Q: What does SevenNet-0 (machine-learned potential) give for Co6TiTaSc4 (I4/mmm)?
A: The lowest zone-centre optic mode frequency (negative when imaginary) is 50.63 cm-1.

Task: estimate the LDA result for Rh3Ni3Ti2 (R-3m).
Answer: average DOS within approximately ±0.2 eV of the Fermi level 0.889 states/eV per atom

Task: estimate the r²SCAN result for SmLiS2 (R-3m).
Answer: heat of formation -1.93 eV per atom

Task: estimate the PBEsol result for Ga4CdSe7 (C2/c).
Answer: heat of formation -0.49 eV per atom

Task: estimate the HSE06 result for Sn3In3Au4Sb2 (R3m) ((0001) biaxial strain, ε = +1%).
Answer: calculated VBM–CBM gap 0.00 eV

Task: estimate the LDA result for delafossite AgAlO2 (R-3m) (remark: doubtful).
Answer: harmonic average of the effective mass of holes over crystal directions 1.128 mₑ

Q: What does HSE06+D3 give for C6H10Cl4N4Pt (P-1) (external pressure of 6 GPa)?
A: The largest Pt–ligand distance in the first coordination shell is 2.276 Å and the volumetric strain is -21.43 %.

Task: estimate the r2SCAN+D4+SOC result for Mg8SeTe7 (Pmm2).
Answer: calculated VBM–CBM gap 2.62 eV

Task: estimate the MACE-MPA-0 (machine-learned potential) result for InAlCo2 (P-3m1).
Answer: elastic tensor component C44 64.43 GPa, Poisson's ratio (Voigt–Reuss–Hill average) 0.294, isotropic aggregate V_P 5.532 km s⁻¹, aggregate shear-wave velocity V_S 2.986 km s⁻¹ and θ_D from elastic constants 417.3 K

Task: estimate the rVV10 result for MoW3Te8 (Cm).
Answer: mean atomic volume 27.0 Å³/atom

Q: What does r²SCAN give for TiRu4Ge3 (Pmmm)?
A: The heat of formation is -0.44 eV per atom.

Task: estimate the AM05 result for BiBaK (P-62m).
Answer: lowest zone-centre optic mode frequency (negative when imaginary) 36.62 cm-1

Task: estimate the LAK result for silver dicyanamide (Cmcm) (uniaxial [001] strain of +2%) (remark: doubtful).
Answer: harmonic average of the effective mass of holes over crystal directions 1.234 mₑ

Q: What does WC give for diiron nitride (P-3m1)?
A: The average DOS within approximately ±0.2 eV of the Fermi level is 1.066 states/eV per atom, the average band velocity magnitude at E_F is 2.552 10⁵ m/s, the electron spin polarization in an energy window around E_F is -49.30 % and the maximum atom-resolved spin moment is 1.611 μB.
Experimentally, Fe2N (Pbcn) has an ordered moment of 0.06 μB (for Fe, average moment per Fe).

Q: What does PBEsol give for Al3Te4 (C2/m) (at the lattice parameters of Sc3Te4)?
A: The calculated VBM–CBM gap is 0.00 eV.

Q: What does HSE06 give for AlGaIn5P7 (R3m) (under biaxial strain of +2.4% in the (0001) plane, other dimensions fixed)?
A: The calculated min. direct gap is 1.241 eV.

Task: estimate the r²SCAN result for Al5Ag2Ti (I4/mmm).
Answer: average DOS within approximately ±0.2 eV of the Fermi level 0.240 states/eV per atom, modulus of rigidity (Hill average) 64.17 GPa, E_VRH 160.6 GPa, elastic tensor component C11 192.6 GPa, elastic tensor component C12 76.30 GPa and elastic tensor component C13 75.93 GPa

Q: What does SCAN give for TaC2 (P6/mmm)?
A: The heat of formation is 1.45 eV per atom.

Q: What does rev-vdW-DF2 give for PdP2F12 (P-1) (on the lattice of PdAs2F12)?
A: The calculated min. direct gap is 0.651 eV.

Task: estimate the v2-sregTM result for TaFeSr2O6 (P4/mmm).
Answer: net magnetic moment μ 0.41 μB/atom

Q: What does RPA@PBEsol give for AuV (P21/m) (remark: doubtful: it includes the strain energy of another functional's geometry)?
A: The heat of formation is -0.03 eV per atom.

Q: What does AM05 give for Au3Mg2Ba (P4/mmm)?
A: The calculated VBM–CBM gap is 0.00 eV.

Q: What does r²SCAN give for ZnCdSSe (R3m) (under +3.38% shear between [1-100] and [0001])?
A: The effective mass of electrons is 0.14 mₑ.

Task: estimate the vdW-DF-cx result for NbTaS4 (Cm).
Answer: average DOS within approximately ±0.4 eV of the Fermi level 0.652 states/eV per atom

Q: What does HISS give for MgBaO2 (P4/mmm)?
A: The mean atomic volume is 16.4 Å³/atom.

Task: estimate the PBEsol result for Ni4CoY2Si3 (P-4m2) (uniaxial [100] strain of -1%).
Answer: reflectivity R(λ = 589 nm) 54.53 %, refractive index n (λ = 589 nm) 2.353, 589 nm extinction coefficient 3.075, refractive index n (λ = 193 nm) 1.894 and 193 nm extinction coefficient 1.914

Task: estimate the MACE-MPA-0 (machine-learned potential) result for AlSc2YN4 (C2/m) ((010) biaxial strain, ε = +2%).
Answer: mean atomic volume 12.0 Å³/atom

Task: estimate the RPA@r2SCAN result for Pt5Al3 (Cmmm).
Answer: heat of formation -0.94 eV per atom
As measured, Pt5Al3 (Pbam) has a formation enthalpy of -704 kJ/mol (quoted from the de Boer and Pretorius compilations).

Q: What does r²SCAN give for AlIrNbLi (P-42m) (under biaxial strain of +1.6% in the (100) plane, other dimensions fixed)?
A: The mean nearest-neighbor separation is 2.640 Å, the distance from aluminum to the closest atom in its first coordination shell is 2.628 Å and the largest Al–ligand distance in the first coordination shell is 3.168 Å.

Task: estimate the PBEsol+SOC result for Pd2Co (Immm).
Answer: average DOS within approximately ±0.2 eV of the Fermi level 0.976 states/eV per atom, maximum atom-resolved spin moment 2.009 μB and max. abs. orbital moment on a single atom 0.097 μB

Task: estimate the WC result for TaNbAsSb (Cm).
Answer: calculated VBM–CBM gap 0.00 eV

Task: estimate the r²SCAN result for Nb3B2 (P4/mbm).
Answer: mean atomic volume 12.7 Å³/atom